{"compound": "MnSbO3", "space_group": "C2/c", "system": "spins alternating (100) planes", "method": "DFT (PBE)", "ρ_calc [g/cm^3]": 5.602, "mean nearest-neighbour (NN) spacing [Å]": 1.932}
{"compound": "InB5N4P2", "space_group": "No. 8", "method": "rev-vdW-DF2", "ρ_calc [g/cm^3]": 3.240, "mean nearest-neighbour (NN) spacing [Å]": 1.588, "lattice parameter along the a axis [Å]": 14.22, "b-axis length [Å]": 2.849, "lattice constant c [Å]": 8.428, "cell angle beta (conventional cell) [deg]": 120.6}
{"compound": "TaSnS4", "space_group": "P2/m", "method": "r²SCAN+D3(BJ)", "ρ_calc [g/cm^3]": 5.401, "mean nearest-neighbour (NN) spacing [Å]": 2.484, "lattice parameter along the a axis [Å]": 5.777, "b-axis length [Å]": 3.530, "lattice constant c [Å]": 6.451, "cell angle beta (conventional cell) [deg]": 90.94}
{"compound": "CdSiO2", "space_group": "No. 187", "method": "rev-vdW-DF2", "ρ_calc [g/cm^3]": 5.531, "mean nearest-neighbour (NN) spacing [Å]": 1.886, "lattice parameter along the a axis [Å]": 3.275, "lattice constant c [Å]": 11.15, "average distance from the O site to the atoms in its nearest-neighbour shell [Å]": 1.837}
{"compound": "K4ZnP2", "space_group": "C2221", "method": "DFT (r2SCAN)", "ρ_calc [g/cm^3]": 2.146, "mean nearest-neighbour (NN) spacing [Å]": 2.846, "lattice parameter along the a axis [Å]": 5.701, "b-axis length [Å]": 9.757, "lattice constant c [Å]": 15.79, "average distance from the P site to the atoms in its nearest-neighbour shell [Å]": 2.189}
{"compound": "Ca2SbPSe6", "space_group": "No. 225", "method": "DFT (PBE)", "ρ_calc [g/cm^3]": 4.388, "mean nearest-neighbour (NN) spacing [Å]": 2.696, "lattice parameter along the a axis [Å]": 10.23, "average distance from the Se site to the atoms in its nearest-neighbour shell [Å]": 2.435}
{"compound": "MnCo2Fe3", "space_group": "No. 123", "method": "DFT (PBE)", "ρ_calc [g/cm^3]": 8.188, "mean nearest-neighbour (NN) spacing [Å]": 2.459, "lattice parameter along the a axis [Å]": 2.838, "lattice constant c [Å]": 8.567, "average distance from the Mn site to its 14 nearest neighbors [Å]": 2.622}
{"compound": "MnCdAsCl", "space_group": "No. 187", "method": "PBE+D3(BJ)", "ρ_calc [g/cm^3]": 4.691, "mean nearest-neighbour (NN) spacing [Å]": 2.622, "lattice parameter along the a axis [Å]": 4.542, "lattice constant c [Å]": 5.502, "average distance from the Mn site to the atoms in its nearest-neighbour shell [Å]": 2.622}
{"compound": "Sc2B3N5", "space_group": "Fmm2", "method": "rev-vdW-DF2", "ρ_calc [g/cm^3]": 3.073, "mean nearest-neighbour (NN) spacing [Å]": 1.557, "lattice parameter along the a axis [Å]": 5.792, "b-axis length [Å]": 14.06, "lattice constant c [Å]": 5.107, "average distance from the Sc site to its 3 nearest neighbors [Å]": 2.050}
{"compound": "alpha2-GaTi3", "method": "DFT (PBEsol)", "ρ_calc [g/cm^3]": 5.635, "mean nearest-neighbour (NN) spacing [Å]": 2.762, "lattice parameter along the a axis [Å]": 5.623, "lattice constant c [Å]": 4.592, "average distance from the Ga site to its 12 nearest neighbors [Å]": 2.802, "observed": "a = 5.741 Å (D0_19 (Ni3Sn type))"}
{"compound": "cubic BaBiO3", "space_group": "Fm-3m", "method": "DFT (PBEsol)", "ρ_calc [g/cm^3]": 7.876, "mean nearest-neighbour (NN) spacing [Å]": 2.332, "lattice parameter along the a axis [Å]": 8.729, "d_min(Bi–any atom) [Å]": 2.131, "observed": "a = 8.776 Å (diffraction); BaBiO3 (orthorhombic): density 7.88 g/cm³"}
{"compound": "NiReGe", "space_group": "No. 216", "method": "DFT (PBEsol)", "ρ_calc [g/cm^3]": 12.09, "mean nearest-neighbour (NN) spacing [Å]": 2.420, "lattice parameter along the a axis [Å]": 5.588, "average distance from the Ge site to its 4 nearest neighbors [Å]": 2.420}